Computed values

PtThSi [P-6m2]; r2SCAN meta-GGA; volume 21.3 Å³ per atom
CsSeO3 [Cc]; r2SCAN+rVV10; volume 21.4 Å³ per atom
uranyl sulfate [I-43d]; r2SCAN meta-GGA; volume 15.3 Å³ per atom; vs lab value: UO2(SO4) (P21/c): volume 15.08 Å³/atom (diffraction)
Tl2RbBO3 [P2_13]; r2SCAN+rVV10; volume 18.7 Å³ per atom
AlAuTi [F-43m]; DFT (PBEsol); volume 18.4 Å³ per atom
TlGeI2Cl [Pc]; r2SCAN+rVV10; volume 36.1 Å³ per atom
Lu2BiThO4 [P4/mmm]; r2SCAN+rVV10; volume 17.3 Å³ per atom
SnP2S6 [C2]; r2SCAN+rVV10; volume 24.2 Å³ per atom
WGaCs3O6 [P1]; r2SCAN meta-GGA; volume 24.3 Å³ per atom
SnBeF4 [C222_1]; r2SCAN meta-GGA; volume 14.8 Å³ per atom
HgAu2O4 [I41/a]; r2SCAN meta-GGA; volume 13.2 Å³ per atom
BaP4S [P21/m]; r2SCAN meta-GGA; volume 24.9 Å³ per atom
VBi2LiO6 [R3]; r2SCAN meta-GGA; volume 12.4 Å³ per atom
Aurivillius-phase strontium bismuth tantalate [Cmc2_1]; r2SCAN meta-GGA; volume 13.8 Å³ per atom; vs lab value: volume 13.65 Å³/atom (diffraction)
HfAlInS5 [P-3m1]; r2SCAN+rVV10; volume 22.3 Å³ per atom
BeCu3Li2 [P4/mmm]; r2SCAN meta-GGA; volume 11.6 Å³ per atom